Calculated properties

As₂S₂Se (R3m, no. 160), (0001) in-plane biaxial strain of -1% by HSE06+D3 -> volume 20.8 Å^3/atom
SrSb₂O₄ (R3̄m, no. 166) by HSE06+D3 -> volume 18.4 Å^3/atom
LaRu₂AsP (I4mm, no. 107) by PBEsol -> volume 17.6 Å^3/atom
C₅H₁₀N₂O₇P₂ (P1̄, no. 2), at a pressure of 6 GPa by PET-MAD-S 1.6+D3(BJ) (machine-learned potential) -> volume 7.6 Å^3/atom; vs experimental value: C5H10N2O7P2 (P-1) at ambient pressure: volume = 9.14 Å³/atom (298 K, diffraction)
LaPdCuGa (R3m) by PBEsol -> volume 19.6 Å^3/atom
L12 Pt₃In, uniaxial strain ε = -0.8% along [110] by PET-OMAD-S (machine-learned potential) -> volume 15.9 Å^3/atom; vs experimental value: unstrained Pt3In (Pm-3m): volume = 15.86 Å³/atom (diffraction)
K₂SiS₃ (C2/m, no. 12) by r²SCAN -> volume 27.3 Å^3/atom
HfSn₂SSe₅ (P3m1, no. 156), uniaxial strain ε = -1.5% along [11̄00] by r²SCAN+D3(BJ) -> volume 25.2 Å^3/atom
C10H10F2CdN6O2 (P-1) by rVV10 -> volume 9.6 Å^3/atom
Sc₃In (Pm3̄m, no. 221) by SevenNet-0 (machine-learned potential) -> volume 23.2 Å^3/atom; vs experimental value: Sc3In (P63/mmc): volume = 23.13 Å³/atom (diffraction)
CuCoP2O7 (C2), at 4 GPa by PBEsol -> volume 10.3 Å^3/atom; vs experimental value: CuCoP2O7 (P1) at ambient pressure: volume = 10.79 Å³/atom (293 K, diffraction)
Bi3SbTe6 (R3m) by rev-vdW-DF2 -> volume 34.2 Å^3/atom
ordered Ta₀.₅Nb₀.₅C (P6̄m2, no. 187) by HSE06 -> volume 11.0 Å^3/atom
CdAlPTe (R3m, no. 160) by PBEsol -> volume 26.3 Å^3/atom
Fe₂In (P3̄m1, no. 164) by LDA -> volume 13.5 Å^3/atom
antiperovskite Ba₃SnO, (001) in-plane biaxial strain of -3% by BLYP -> volume 33.5 Å^3/atom; vs experimental value: unstrained Ba3SnO (Pm-3m): volume = 32.34 Å³/atom (diffraction)
MoSTe (P6₃mc, no. 186) by LDA -> volume 20.0 Å^3/atom
C₆H₃F₃ (C2/c, no. 15), at a pressure of 4.5 GPa by SevenNet-l3i5+D3(BJ) (machine-learned potential) (remark: doubtful: it relaxed to a cell whose proportions differ from the given one's by over 8%) -> volume 8.5 Å^3/atom; vs experimental value: C6H3F3 (C2/c) at ambient pressure: volume = 11.65 Å³/atom (233 K, diffraction)
Bi₄As₂Se₃ (P3̄m1, no. 164), uniaxial strain ε = +1.5% along [11̄00] by rev-vdW-DF2 -> volume 28.3 Å^3/atom
C16H11ITe (P1) by r²SCAN+D4 -> volume 12.1 Å^3/atom
GeSi₂O₆ (C222, no. 21), (001) in-plane biaxial strain of +1.6% by PBEsol -> volume 15.0 Å^3/atom
W2Mo2STe7 (P3m1) by rev-vdW-DF2 -> volume 24.4 Å^3/atom
BePbHgSe₃ (Cm, no. 8) by HSE06 -> volume 27.1 Å^3/atom
Au3Ni4In2 (C2/m) by HSE06 -> volume 14.8 Å^3/atom
Pu2C3-type Y₂C₃, uniaxial strain ε = -2% along [110] by PBEsol -> volume 13.4 Å^3/atom
Ta4Au (I4/m) by r²SCAN -> volume 17.9 Å^3/atom
LaYScAlO₆ (R3, no. 146), uniaxial strain ε = -1% along [112̄0] by r²SCAN -> volume 12.4 Å^3/atom
Ag₃Pd₃InSb (Imm2, no. 44), (010) in-plane biaxial strain of -2.4% by PBEsol -> volume 16.6 Å^3/atom
Ag₃VTe₄ (P4̄3m, no. 215) by PBEsol -> volume 30.8 Å^3/atom
alpha-cristobalite GeO₂ by HSE06 -> volume 15.6 Å^3/atom; vs experimental value: GeO2 (P42/mnm): volume = 9.26 Å³/atom (diffraction)
Rh4Co4Hg4Al3Ga (P-43m), at 6 GPa by PET-OMat-S (machine-learned potential) -> volume 14.3 Å^3/atom
V₄Mn₅ (I4/mmm, no. 139) by PBEsol -> volume 11.3 Å^3/atom